## chalcopyrite CuGaSe2
BLYP results
lattice parameter a: 5.797 Å
lattice parameter c: 11.508 Å
observed: a = 5.618, c = 11.01 Å (chalcopyrite, 298 K)

## rock salt RbI
BLYP results
lattice parameter a: 7.660 Å
observed: a = 7.32 Å (rocksalt)

## vulcanite CuTe in Pmmn
optB88-vdW results
lattice parameter a: 3.252 Å
unit-cell parameter b: 4.015 Å
lattice parameter c: 7.187 Å
observed: a = 3.155, b = 4.092, c = 6.956 Å (diffraction, on the paper's own axes)

## B20 MnSi in P213
r²SCAN results
lattice parameter a: 4.558 Å
observed: a = 4.548 Å (B20 (FeSi type))

## orthorhombic perovskite LaInO3
BEEF-vdW results
lattice parameter a: 6.027 Å
unit-cell parameter b: 8.365 Å
lattice parameter c: 5.798 Å
observed: a = 5.933, b = 8.22, c = 5.712 Å (powder XRD, on the paper's own axes)

## corundum-type V2O3 in R-3c
optB88-vdW results
lattice parameter a: 4.885 Å
lattice parameter c: 14.237 Å
observed: a = 4.954, c = 14.008 Å (karelianite)

## PrNi5 in P6/mmm
rVV10 results
lattice parameter a: 5.017 Å
lattice parameter c: 3.996 Å
observed: a = 4.948, c = 3.973 Å (CaCu5 type)

## MoSi2-type Hf2Cu in I4/mmm
OFR2 results
lattice parameter a: 3.142 Å
lattice parameter c: 11.038 Å
observed: a = 3.17, c = 11.133 Å (MoSi2 type)